Calculated properties

crystal & space group & method & result & measured \\
\hline
RhPS & #31 & DFT-HSE06 & calculated smallest valence-to-conduction band separation at the same k-point 2.40 eV & - \\
Zn$_{2}$NCl & #33 & DFT-HSE06 & calculated smallest valence-to-conduction band separation at the same k-point 3.55 eV & band gap = 3.21 eV \\
rhombohedral AlBiO$_{3}$ & #161 & DFT-HSE06 & calculated smallest valence-to-conduction band separation at the same k-point 4.10 eV & - \\
KIOF$_{4}$ & #1 & DFT-HSE06 & calculated smallest valence-to-conduction band separation at the same k-point 6.80 eV & - \\
MnKO2 & #12 & r2SCAN+U+rVV10 & calculated smallest valence-to-conduction band separation at the same k-point 2.48 eV & - \\
BaP$_{2}$N$_{4}$ & #182 & DFT-HSE06 & calculated smallest valence-to-conduction band separation at the same k-point 4.39 eV & - \\
SrHI & P4/nmm & HSEsol & calculated smallest valence-to-conduction band separation at the same k-point 4.06 eV; calculated band gap with SOC 3.83 eV; crystallographic density D$_{x}$ 4.67 g/cm^3; E$_{compound}$ − E$_{competing}$ phases -41 meV atom⁻¹ & density = 4.43 g/cm³ (PbClF type, 298 K) \\
BiO$_{2}$H$_{2}$F & #11 & DFT-HSE06 & calculated smallest valence-to-conduction band separation at the same k-point 5.06 eV; crystallographic density D$_{x}$ 6.68 g/cm^3; E$_{compound}$ − E$_{competing}$ phases 55 meV atom⁻¹ & - \\
ThTe$_{2}$Se & #11 & HSEsol & calculated smallest valence-to-conduction band separation at the same k-point 1.10 eV; crystallographic density D$_{x}$ 7.28 g/cm^3 & - \\
YbCsI$_{3}$ & #62 & DFT-HSE06 & calculated smallest valence-to-conduction band separation at the same k-point 3.52 eV & - \\
V$_{2}$O$_{3}$F & #29 & r2SCAN+U+rVV10 & calculated smallest valence-to-conduction band separation at the same k-point 0.43 eV & - \\
TiBeLi$_{2}$O$_{4}$ & #20 & DFT-r2SCAN & calculated smallest valence-to-conduction band separation at the same k-point 5.21 eV & - \\
In$_{2}$O$_{3}$ & #62 & DFT-HSE06 & calculated smallest valence-to-conduction band separation at the same k-point 1.75 eV & In2O3 (cubic, Ia-3): band gap = 2.8 eV (direct) \\
gamma-LiBO$_{2}$ & - & DFT-HSE06 & calculated smallest valence-to-conduction band separation at the same k-point 9.30 eV; crystallographic density D$_{x}$ 2.91 g/cm^3; E$_{compound}$ − E$_{competing}$ phases -19 meV atom⁻¹ & LiBO2 (P21/c): optical gap = 7.56 eV (vacuum-UV transmission cutoff), density = 2.18 g/cm³ \\
Hg$_{3}$Te$_{2}$Se & #5 & DFT-r2SCAN & calculated smallest valence-to-conduction band separation at the same k-point 1.07 eV & - \\
NaY2TeBr5 & Pm & DFT-HSE06 & calculated smallest valence-to-conduction band separation at the same k-point 2.42 eV & - \\
Bi$_{2}$Ag$_{3}$Cs$_{3}$ & #63 & DFT-HSE06 & calculated smallest valence-to-conduction band separation at the same k-point 1.04 eV & - \\
NaTl2LuF6 & Fm-3m & DFT-HSE06 & calculated smallest valence-to-conduction band separation at the same k-point 5.80 eV; crystallographic density D$_{x}$ 6.85 g/cm^3; E$_{compound}$ − E$_{competing}$ phases -5 meV atom⁻¹ & - \\
Al$_{3}$CaGeS$_{5}$ & #164 & DFT-HSE06 & calculated smallest valence-to-conduction band separation at the same k-point 1.03 eV & - \\
Cu$_{2}$CeK$_{2}$S$_{4}$ & #12 & DFT-HSE06 & calculated smallest valence-to-conduction band separation at the same k-point 1.50 eV & - \\
LiClO$_{4}$·H$_{2}$O & #1 & DFT-HSE06 & calculated smallest valence-to-conduction band separation at the same k-point 8.00 eV & - \\
BiCs$_{3}$ & #225 & DFT-HSE06 & calculated smallest valence-to-conduction band separation at the same k-point 1.12 eV; crystallographic density D$_{x}$ 4.84 g/cm^3 & density = 4.92 g/cm³ (β) \\
Li5Ga2Al3O10 & R3m & DFT-HSE06 & calculated smallest valence-to-conduction band separation at the same k-point 6.69 eV & - \\
MnLi$_{2}$TeSe & #24 & DFT-HSE06 & calculated smallest valence-to-conduction band separation at the same k-point 3.22 eV; crystallographic density D$_{x}$ 3.74 g/cm^3 & - \\